Calculated properties

At the PBE level, a neutral Pt vacancy (site 2 of 3) in IrPt3Al6 [P3m1] (30-atom cell) shows a density of electronic states g(E) within roughly 0.4 eV on either side of the Fermi level of 0.264 states/eV per atom.

At the r2SCAN level, the (110) surface of AgCd [Pm-3m] (4.7 Å film) (remark: doubtful) shows a density of electronic states g(E) within roughly 0.2 eV on either side of the Fermi level of 0.467 states/eV per atom.

At the HSE06 level, Zn at the Tl position (Zn(Tl)) in thallium bismuth telluride TlBiTe2 [R-3m, rhombohedral] (1 in 7) (remark: doubtful) shows a cell spin magnetic moment of 1 μB.

At the rSCAN level, Te at the As position (Te(As)) in rock-salt YAs (1 in 16) shows a density of electronic states g(E) within roughly 0.4 eV on either side of the Fermi level of 0.119 states/eV per atom.

At the PBE+D3(BJ) level, an atomically thin sheet of hafnium zirconium sulfide HfZrS6 [Pm, monoclinic] (1 layer) (remark: doubtful) shows an EA of 4.93 eV.

At the LDA level, Zn at the Al position (Zn(Al)) (site 2 of 2) in defect chalcopyrite CdAl2Te4 (1 in 10) (remark: doubtful) shows a cell spin magnetic moment of 0.000 μB and a maximum local spin moment of 0.000 μB.

At the PBE0 level, Sr2NiMoO6 [I4/m] shows a calculated widest gap in the density of states around EF of 3.800 eV, a calculated ε(lowest unoccupied) − ε(highest occupied) of 3.800 eV and a maximum local spin moment of 1.724 μB. As measured, Sr2NiMoO6 (I4/m) has an ordered moment of 1.88 μB (for Ni, at 20 K, by neutron diffraction, on a powder). As measured, Sr2NiMoO6 (I4/m) has a band gap of 2.1 eV (nanostructure, optical absorption).

At the PBE level, the (100) surface of TaMo [Cmmm] (6.5 Å film) shows a workfunction of 3.91 eV.